Computed values

| Formula | Space group | Case | Method | Remark | Result | expt. |
|---|---|---|---|---|---|---|
| Mn<sub>5</sub>FeCo<sub>4</sub> | P4/mmm | - | DFT-PBEsol | without LO-TO splitting | maximum zone-center phonon frequency (no LO-TO splitting) 312 cm-1 | - |
| L10 CoPt | P4/mmm | - | v2-sregTM | - | average DOS within approximately ±0.4 eV of the Fermi level 0.936 states/eV per atom; spin polarisation of the electronic states near the Fermi level -57.19 %; maximum local spin moment 1.993 μB | ordered moment 1.7 μB (for Co, on a powder) |
| TaW3S2Se6 | P-6m2 | - | mBEEF | - | average DOS within approximately ±0.4 eV of the Fermi level 0.166 states/eV per atom | - |
| beryllium mercury zinc telluride (BeHgZn₂Te₄) | I4̄ | substitutional Ga on the Zn site (GaZn) (site 2 of 2), substituted fraction x = 1/10 | r2SCAN+D3(BJ)-ATM | - | calculated largest energy gap near the Fermi level 1.285 eV; calculated gap between the highest occupied and lowest unoccupied levels 0.000 eV | - |
| BaCa2Au2 | Cmc21 | (110) surface, 8.3 Å film | mBEEF | doubtful: it includes the strain energy of another functional's geometry | surface formation energy 0.59 J m-2 | - |
| Ta<sub>3</sub>Ti<sub>3</sub>In<sub>2</sub> | I4mm | - | DFT-r2SCAN | - | calculated density 10.35 g/cc; mean NN distance 2.811 Å; a 4.824 Å; unit cell dimension c 12.63 Å; average distance from Ti to its 8 nearest neighbors 2.828 Å; average distance from Ta to its 8 nearest neighbors 2.869 Å | - |
| TaNb4Ru5 | P4/m | - | DFT-HSE06 | doubtful: it includes the strain energy of another functional's geometry | formation energy from the elements -0.41 eV per atom | - |
| GaB<sub>2</sub>P<sub>3</sub>(100) surface | Imm2 | 5.1-Å-thick slab | HISS | - | calculated smallest direct gap 1.161 eV | - |